DFT results

Task: estimate the DFT-r2SCAN result for LuPt2In [P63/mmc, #194].
Answer: density 14.42 g/cm3, decomposition energy ΔEd (compound minus competing phases) -18 meV atom⁻¹, cohesive energy of the solid 5.58 eV/atom and density of states at the Fermi level 0.53 per eV per atom

Task: estimate the DFT-r2SCAN result for Pb3UO6 [C2/c].
Answer: average volume per atom 18.0 Å³ per atom
In experiments on Pb3UO6 (Pnma), the volume is 17.39 Å³/atom (diffraction).

Q: What does r2SCAN+rVV10 give for a neutral Te vacancy in Cs3TaTe4 [Pnma]?
A: The change in net spin moment caused by a single vacancy is 0.00 Bohr magnetons.

Q: What does DFT-r2SCAN give for a (010) slab of ReOs3Ir3 [Pbcm, #57]?
A: The WF is 5.25 eV.

Q: What does DFT-r2SCAN give for VRe4C3 [P-6m2, #187]?
A: The bulk elastic modulus is 390 GPa.

Task: estimate the DFT-r2SCAN result for the (111) surface of Hf2ON2 [Ibca].
Answer: IP 5.25 eV

Task: estimate the the study of a defect (r2SCAN+rVV10, along one configuration coordinate) result for Si_P in IrSbPS4Br3 [P-1, #2].
Answer: acceptor emission bandwidth at RT 0.35 eV and total Huang-Rhys (HR) factor of the defect centre 12.5

Task: estimate the DFT-r2SCAN result for a (113) slab of Ta2Co2AlGe [P-4m2, #115].
Answer: surface formation energy 2.42 J/m²